Calculated properties

[DFT (PBEsol)] Be1 Cs2 P2 Rb2 (R-3m): mean electron effective mass = 0.29 m_e
[HSE06 hybrid DFT] B2 N1 P1 (P-4m2) (remark: without LO-TO splitting): highest zone-center phonon frequency = 953 cm-1
[PBEsol+D3] Cd3 Se1 Te2 (I-4m2): computed smallest direct gap = 0.572 eV
[MS0] Lu1 N3 W1 (P2₁/m): mean electron effective mass = 0.43 m_e
[DFT (PBEsol)] Ir3ZnGa2 (P4/mmm): density of states within about 0.2 eV of the Fermi level = 0.187 states/eV per atom, shear modulus (Hill average) = 101.6 GPa, Young's modulus (Hill average) = 267.8 GPa, elastic constant C11 = 370.2 GPa, elastic constant C12 = 185.8 GPa, elastic constant C13 = 181.0 GPa
[DFT (PBEsol)] ZnIn4As4S (R3m): formation energy = -0.26 eV/atom
[r2SCAN meta-GGA] Mo4 Ru3 W1 (I4/mmm): density of states within about 0.2 eV of the Fermi level = 1.323 states/eV per atom
[PET-OMat-S (machine-learned potential)] VO2 (Fm-3m) (remark: without LO-TO splitting): highest zone-center phonon frequency = 542 cm-1; vs measured: VO2 (low-temperature phase, P21/c): highest zone-centre phonon = 710 cm⁻¹ (infrared-active, E perpendicular to a_m, infrared spectroscopy)
[HSE06 hybrid DFT] Cd3In3P3Se2S (Cm), at 1.5 GPa: computed smallest direct gap = 1.530 eV
[r²SCAN+rVV10] Co1 Fe1 Ga1 Rh1 (Pmmm): density of states within about 0.4 eV of the Fermi level = 0.340 states/eV per atom, spin polarisation near the Fermi level = 15.31 %, largest spin moment on one atom = 3.246 μB, energy of mixing from Co2FeGa and Rh2FeGa in the P4/mmm structure = 15.57 meV/atom
[HISS] Cu1 Fe1 Pd2 (P4/mmm), under uniaxial strain of -1.5% in the [001] direction (remark: doubtful: it relaxed to a cell whose proportions differ from the given one's by over 8%): computed band gap = 0.00 eV
[SCAN+rVV10] Ge1 Se1 Te1 Tl2 (P2₁/m) (remark: doubtful: it includes the strain energy of another functional's geometry): formation energy = -0.24 eV/atom
[DFT (PBEsol)] Zn5 Zr1 (Cmmm): volume = 15.3 Å³/atom
[RPA@r²SCAN] H6 In1 Li1 Ru1 (P312): formation energy = -0.04 eV/atom
[DFT (PBEsol)] Au6 Ca1 Li2 Mg3 (Cmmm) (remark: doubtful: it relaxed to a cell whose proportions differ from the given one's by over 8%): volume = 17.6 Å³/atom
[r²SCAN+D3(BJ)] Nb2 Pd1 S4 Se2 (C2/m): lowest optical phonon at the zone centre (negative if imaginary) = 78.81 cm⁻¹
[optB86b-vdW] MgHfGa6 (P4/mmm): formation energy = -0.22 eV/atom
[rev-vdW-DF2] Ag1 Sr2 Zn1 (Amm2): density of states within about 0.2 eV of the Fermi level = 0.651 states/eV per atom, mean Fermi velocity = 4.359 10⁵ m/s, shear modulus (Hill average) = 13.14 GPa, Young's modulus (Hill average) = 34.01 GPa, Poisson's ratio (Hill average) = 0.294, longitudinal speed of sound in a polycrystal = 3.130 km/s
[HSE06 hybrid DFT] As2 Ni1 Pd1 Zn2 (P-4m2), under uniaxial strain of -1.5% in the [100] direction: density of states within about 0.2 eV of the Fermi level = 0.224 states/eV per atom, energy relative to the unstrained cell = 0.759 meV/atom, uniaxial stress, positive in tension = -0.938 GPa
[DSH] CuC2N3 (Cmcm): computed smallest direct gap = 5.736 eV
[r²SCAN+D3(BJ)] Be2 Cd2 S1 Se3 (Amm2): computed band gap = 2.02 eV
[MACE-MPA-0 (machine-learned potential)] Al6 Ni1 Rh3 (Amm2): formation energy = -0.79 eV/atom
[DFT (PBEsol)] Br1 Ca1 Cl1 H2 O2 Sr1 (Cm), lattice fixed to that of SrH₂PbO₂BrCl: static dielectric constant = 11.9
[r2SCAN meta-GGA] Ir1 Mo1 Ni1 W1 (Fmmm): computed band gap = 0.00 eV
[DFT (PBEsol)] H1 Rb1 S1 (Cmcm), biaxial ε_∥ = +2%, (001) plane (remark: without LO-TO splitting): highest zone-center phonon frequency = 2543 cm-1
[optPBE-vdW] Al3 Ir1 Ni1 Ru1 (P3m1): volume = 13.3 Å³/atom
[PET-MAD-S 1.6 (machine-learned potential)] Au2 Ge1 Se2 Te2 Zn1 (P1): bulk modulus = 21 GPa
[r²SCAN+SOC] As4 Ca3 Ga2 (C2/c), lattice fixed to that of Ca₃Ga₂P₄: computed smallest direct gap = 1.072 eV
[HSE06 hybrid DFT] Ca1 Ru1 S6 Sr2 (I4/m): mean electron effective mass = 0.52 m_e
[HISS] Ba2BiNbO6 (R-3): computed band gap = 3.65 eV; vs measured: Ba2BiNbO6 (double perovskite, R-3): band gap = 2.8 eV (film, 300 K, UV-vis-NIR absorption)
[r2SCAN meta-GGA] Al3 As2 In1 Sb2 (Cm), biaxial ε_∥ = +1.6%, (010) plane: longest distance from Sb to its first shell of neighbours = 2.771 Å, strain normal to the (010) plane = -0.907 %
[MACE-MPA-0 (machine-learned potential)] Co1 Ni5 Ru4 (P2/m): bulk modulus = 239 GPa